CdI2-type vanadium ditelluride, in the PtTe₂ lattice by DFT (PBEsol) (remark: doubtful) -> average electron speed at the Fermi level 2.664 10⁵ m/s
cobalt metaphosphate (CoP₂O₆) in P4₂/mnm by rSCAN -> magnetic moment per atom 0.33 μ_B/atom
CdPbO₂ in Pmma by PBE+D3(BJ) -> cell volume per atom 15.7 Å³/atom
B2 cesium chloride, (110) in-plane biaxial strain of +1.5% by DFT-LDA -> wavenumber of the lowest-lying optical phonon at the Brillouin zone centre (negative if imaginary) 96.96 1/cm, orientationally averaged electronic relative permittivity ε_r,∞ 3.128; vs measured: unstrained CsCl (Pm-3m): electronic permittivity = 2.62
NbV₄N₅ in R-3m by DFT (PBEsol) -> cell volume per atom 8.9 Å³/atom
ilmenite sodium antimonate in R-3, (0001) in-plane biaxial strain of +1.2% by revPBE -> cell volume per atom 14.8 Å³/atom; vs measured: unstrained NaSbO3 (R-3): volume = 12.92 Å³/atom (diffraction)
α-cristobalite SiO2 in P41212 by PBE0 -> theoretical bandgap 8.36 eV; vs measured: SiO2 (phase not stated): band gap = 9.0 eV (indirect)
CaRbBr₂I in Pmma by MACE-MPA-0 (machine-learned potential) (remark: without LO-TO splitting) -> ω_max(Γ) 188 1/cm
CeAsS in P4/nmm by r2SCAN meta-GGA (remark: doubtful: the cells may be in different spin or electronic states, so their differences needn't come from the stated change) -> average DOS within approximately ±0.2 eV of the Fermi level 1.653 states/eV per atom, spin polarization near E_F 85.92 %, largest local spin magnetic moment μ_spin 0.711 μ_B
cubic CsPbCl3 in Pm-3m by GW (G0W0 from PBE) -> theoretical lowest direct bandgap 3.102 eV
Al₂GaIn₄P₇ in R3m, under 1 GPa by DFT (PBEsol) -> length of lattice vector a 4.010 angstrom, c 68.90 angstrom, ρ 4.152 g/cc, average distance from each atom to its closest neighbor 2.414 angstrom, shortest bond length from Al to its first coordination sphere 2.346 angstrom, longest Al bond length in the first coordination shell 2.417 angstrom
ZrTi3O8 in Pm, -1% uniaxial strain along [100] by DFT (PBEsol) -> length of lattice vector a 5.976 angstrom, b 3.778 angstrom, c 9.244 angstrom, ρ 2.887 g/cc, average distance from each atom to its closest neighbor 1.854 angstrom, shortest bond length from Zr to its first coordination sphere 1.928 angstrom
MoCSi in I4mm, (001) in-plane biaxial strain of +0.8% by DFT (PBE) -> theoretical bandgap 0.00 eV
Cr3Si-type V₃Ge by DFT (PBEsol) -> cell volume per atom 13.1 Å³/atom; vs measured: volume = 13.69 Å³/atom (diffraction)
IrTbSi₂ in Immm by DFT (PBE) -> largest local spin magnetic moment μ_spin 5.955 μ_B
TaPtAs2Cl2 in Pm by PBE+D3(BJ) -> average distance from the Cl site to its first coordination shell 2.618 angstrom
Ca2ZnO2Cl2 in I4/mmm, at 15 GPa by DFT (PBEsol) -> cell volume per atom 13.9 Å³/atom
InScYN₃ in P3m1 by DFT (PBE) -> electron effective mass m* 0.48 mₑ
Ba₂Te₃ in I4₁md by DFT (PBE) (remark: doubtful: the gap is so narrow that the bands may be crossed or inverted) -> theoretical lowest direct bandgap 0.128 eV
Sc2GaN3 in P-3m1 by DFT (PBE) -> incompressibility 202 GPa
InGaAlAs3 in Pmm2 by SCAN (remark: doubtful: it includes the strain energy of another functional's geometry) -> formation enthalpy -0.42 eV atom⁻¹
Zn₂Na₂O₃ in P2₁/c, ε_biax = -3.6% in the (100) plane, all other strains zero by DFT (PBEsol) -> electron effective mass m* 0.25 mₑ
MoHfO₅ in Pmn2₁, +2.4% strain applied along the [010] axis by SevenNet-l3i5+D3(BJ) (machine-learned potential) -> cell volume per atom 14.8 Å³/atom
vacancy-ordered double perovskite PdCs₂I₆, +2% strain applied along the [110] axis by MACE-MPA-0 (machine-learned potential) (remark: without LO-TO splitting) -> ω_max(Γ) 183 1/cm